Computed values

1. InPS₄ (#82), +2% uniaxial strain parallel to [100]: HSE06@PBE calculated minimum direct band gap 3.451 eV [expt.: unstrained InPS4 (I-4): band gap = 3.44 eV]
2. HfWSe₅ (#107), pressurized to 1 GPa: PBE atomic volume 39.7 A^3/atom
3. HfNbO4 (Cmmm): PBE ρ 7.437 g/cc, average nearest-neighbor distance 2.068 Å, cell length a 6.857 Å, unit cell dimension b 6.985 Å, lattice parameter c 3.127 Å, shortest distance between niobium and a neighbouring atom 2.047 Å
4. WO₂ (tungsten(IV) oxide) (#194): GW (G₀W₀@PBE) calculated minimum direct band gap 2.325 eV